{"formula": "Ca6NbO8", "sg": "Fm-3m", "xc": "r2SCAN", "largest sphere-integrated spin magnetisation [μ_B]": 0.43}
{"formula": "Y3OsO7", "sg": "C222_1", "xc": "r2SCAN", "largest sphere-integrated spin magnetisation [μ_B]": 1.36, "mean spin splitting ⟨ΔEs⟩ of the filled bands (topmost 1 eV) [eV]": 0.016, "mean spin splitting ⟨ΔEs⟩ of the empty bands (lowest 1 eV) [eV]": 0.009, "min E(other magnetic orders) − min E(altermagnetic orders) [meV per magnetic atom]": 0.5}
{"formula": "ZnNiP4O12", "sg": "C2/c", "xc": "r2SCAN+U", "largest sphere-integrated spin magnetisation [μ_B]": 1.74, "mean spin splitting ⟨ΔEs⟩ of the filled bands (topmost 1 eV) [eV]": 0.021, "mean spin splitting ⟨ΔEs⟩ of the empty bands (lowest 1 eV) [eV]": 0.005, "min E(other magnetic orders) − min E(altermagnetic orders) [meV per magnetic atom]": 0.0}
{"formula": "Cs2CuCdCl6", "sg": "I4/mmm", "xc": "r2SCAN+U+rVV10", "largest sphere-integrated spin magnetisation [μ_B]": 0.57}
{"formula": "Hf2Mn3Ru", "sg": "P6_3/mmc", "xc": "r2SCAN", "largest sphere-integrated spin magnetisation [μ_B]": 2.92, "min E(other magnetic orders) − min E(altermagnetic orders) [meV per magnetic atom]": -27}
{"formula": "TaNbMnFe", "sg": "F-43m", "xc": "r2SCAN", "largest sphere-integrated spin magnetisation [μ_B]": 1.65}
{"formula": "BaCrSbO6", "sg": "P312", "xc": "r2SCAN+U", "largest sphere-integrated spin magnetisation [μ_B]": 1.02}
{"formula": "Y2Cu2O5", "sg": "Pna2_1", "xc": "r2SCAN", "largest sphere-integrated spin magnetisation [μ_B]": 0.64, "mean spin splitting ⟨ΔEs⟩ of the filled bands (topmost 1 eV) [eV]": 0.003, "mean spin splitting ⟨ΔEs⟩ of the empty bands (lowest 1 eV) [eV]": 0.00, "min E(other magnetic orders) − min E(altermagnetic orders) [meV per magnetic atom]": 0.4}
{"formula": "K2TcBr4Cl2", "sg": "C2/m", "xc": "r2SCAN+rVV10", "largest sphere-integrated spin magnetisation [μ_B]": 2.07}
{"formula": "CaFe2Al2C", "sg": "P4/mmm", "xc": "r2SCAN", "largest sphere-integrated spin magnetisation [μ_B]": 1.83, "min E(other magnetic orders) − min E(altermagnetic orders) [meV per magnetic atom]": -92}
{"formula": "Eu(BH4)3", "sg": "Fm-3c", "xc": "r2SCAN", "largest sphere-integrated spin magnetisation [μ_B]": 6.03, "mean spin splitting ⟨ΔEs⟩ of the filled bands (topmost 1 eV) [eV]": 0.017, "mean spin splitting ⟨ΔEs⟩ of the empty bands (lowest 1 eV) [eV]": 0.002}
{"formula": "Cs2Cu3SnF12", "sg": "P2_1/c", "expt.": "ordered moment = 0.52 μB (monoclinic low-temperature phase, for Cu, 10 K, neutron powder diffraction)", "xc": "r2SCAN+U", "largest sphere-integrated spin magnetisation [μ_B]": 0.80, "mean spin splitting ⟨ΔEs⟩ of the filled bands (topmost 1 eV) [eV]": 0.012, "mean spin splitting ⟨ΔEs⟩ of the empty bands (lowest 1 eV) [eV]": 0.004, "min E(other magnetic orders) − min E(altermagnetic orders) [meV per magnetic atom]": 0.0}
{"formula": "Ni2Pd6Ag", "sg": "P-6m2", "xc": "r2SCAN", "largest sphere-integrated spin magnetisation [μ_B]": 1.18, "min E(other magnetic orders) − min E(altermagnetic orders) [meV per magnetic atom]": -0.6}
{"formula": "ScHf2In3", "sg": "P4/mmm", "xc": "r2SCAN", "largest sphere-integrated spin magnetisation [μ_B]": 0.45}
{"formula": "Ag4CuF5", "sg": "I4/m", "xc": "r2SCAN", "largest sphere-integrated spin magnetisation [μ_B]": 0.78}
{"formula": "RbNp2F11", "sg": "Ibam", "xc": "r2SCAN+U", "largest sphere-integrated spin magnetisation [μ_B]": 1.76, "min E(other magnetic orders) − min E(altermagnetic orders) [meV per magnetic atom]": -0.9}